DFT results

| Compound | Space group | Theory | Remark | Result | measured |
|---|---|---|---|---|---|
| Na3As-type Li3P | - | HSE06 | - | calculated lowest direct bandgap 2.82 eV; calculated electronic band gap E_g with SOC included 1.28 eV | - |
| RbSr2IrO5 | Immm | HSE06 | - | calculated lowest direct bandgap 1.36 eV | - |
| GaPSe4 | C2221 | HSE06 | - | calculated lowest direct bandgap 2.41 eV; calculated electronic band gap E_g with SOC included 1.88 eV | - |
| Tl3SmBi2Se6 | C2/m | HSE06 | 4f levels left out | calculated lowest direct bandgap 1.63 eV | - |
| α-Zn2P2O7 | - | HSE06 | - | calculated lowest direct bandgap 6.09 eV; calculated electronic band gap E_g with SOC included 5.94 eV | - |
| Cs2RuI2F4 | C2/m | HSE06 | - | calculated lowest direct bandgap 1.73 eV | - |
| Ba2YPuO6 | C2/m | r²SCAN | - | calculated lowest direct bandgap 1.34 eV; calculated electronic band gap E_g with SOC included 1.36 eV | - |
| SrAgIrF6 | P-31c | HSE06 | - | calculated lowest direct bandgap 3.77 eV; calculated electronic band gap E_g with SOC included 3.40 eV; calculated minimum vertical band gap in the presence of SOC 3.40 eV | - |
| Rb2Ir3NbO12 | C2 | HSE06 | - | calculated lowest direct bandgap 0.56 eV | - |
| AgZnIrF6 | P-31c | HSE06 | - | calculated lowest direct bandgap 3.56 eV; calculated electronic band gap E_g with SOC included 3.22 eV; calculated minimum vertical band gap in the presence of SOC 3.22 eV | - |
| Ba2CaS2I2 | I4/mmm | r2SCAN+rVV10 | - | calculated lowest direct bandgap 3.24 eV; calculated electronic band gap E_g with SOC included 3.17 eV | - |
| elpasolite-type K2NaGaF6 | Fm-3m | HSE06 | - | calculated lowest direct bandgap 8.71 eV; calculated electronic band gap E_g with SOC included 8.70 eV | - |
| HgIF | P2_1/m | HSE06 | - | calculated lowest direct bandgap 1.93 eV; calculated electronic band gap E_g with SOC included 1.52 eV; calculated minimum vertical band gap in the presence of SOC 1.65 eV | - |
| Tl2CuAsCl6 | Fm-3m | HSE06 | - | calculated lowest direct bandgap 2.74 eV; calculated electronic band gap E_g with SOC included 1.50 eV; calculated minimum vertical band gap in the presence of SOC 2.72 eV | - |
| RbTlPdBr4 | Pmmm | r2SCAN+rVV10 | - | calculated lowest direct bandgap 1.31 eV; calculated electronic band gap E_g with SOC included 1.16 eV | - |
| KMn3FeO8 | Cm | HSE06 | - | calculated lowest direct bandgap 2.70 eV | - |
| Rb2Ba3Br8 | C2/m | r2SCAN+rVV10 | - | calculated lowest direct bandgap 5.05 eV | - |
| Na3BeO3 | P21/c | r²SCAN | - | calculated lowest direct bandgap 1.02 eV | - |
| Zn(NH3)2(NH2)Br | P2_1/c | r2SCAN+rVV10 | - | calculated lowest direct bandgap 4.12 eV | - |
| LaCoB5O10 | P2_1/c | r2SCAN+U | - | calculated lowest direct bandgap 3.94 eV | - |
| Ac5Os2O12 | C2/m | r²SCAN | - | calculated lowest direct bandgap 0.36 eV; calculated electronic band gap E_g with SOC included 0.23 eV | - |
| Bi4Cu4S9 | Pnma | r²SCAN | - | calculated lowest direct bandgap 0.94 eV; calculated electronic band gap E_g with SOC included 0.46 eV | - |
| MgTi8O16 | P1 | HSE06 | - | calculated lowest direct bandgap 1.27 eV | - |
| BaZnPF | P4/nmm | HSE06 | - | calculated lowest direct bandgap 1.22 eV; calculated electronic band gap E_g with SOC included 1.20 eV | - |
| RhI3 | R-3 | HSE06 | - | calculated lowest direct bandgap 2.14 eV; calculated electronic band gap E_g with SOC included 1.57 eV; calculated minimum vertical band gap in the presence of SOC 1.73 eV | RhI3 (C2/m): optical gap 1.2 eV (powder) |
| KCN4HO5 | Cc | HSE06 | - | calculated lowest direct bandgap 4.54 eV; calculated electronic band gap E_g with SOC included 4.51 eV | - |
| NaAgPb2Br6 | R3 | HSE06 | - | calculated lowest direct bandgap 3.93 eV; calculated electronic band gap E_g with SOC included 2.82 eV; calculated minimum vertical band gap in the presence of SOC 2.84 eV | - |
| GdAgW2O8 | C2/m | HSE06 | - | calculated lowest direct bandgap 4.51 eV; calculated electronic band gap E_g with SOC included 4.40 eV | - |
| Na2AgNpS4 | P2/m | HSE06 | - | calculated lowest direct bandgap 0.28 eV | - |
| Ag4BrCl6 | Cm | HSE06 | - | calculated lowest direct bandgap 0.57 eV | - |
| Bi2InRhO6 | P2_1/c | HSE06 | - | calculated lowest direct bandgap 2.23 eV; calculated electronic band gap E_g with SOC included 2.13 eV; calculated minimum vertical band gap in the presence of SOC 2.13 eV | - |
| Na4CoO3 | Cc | HSE06 | - | calculated lowest direct bandgap 2.78 eV | - |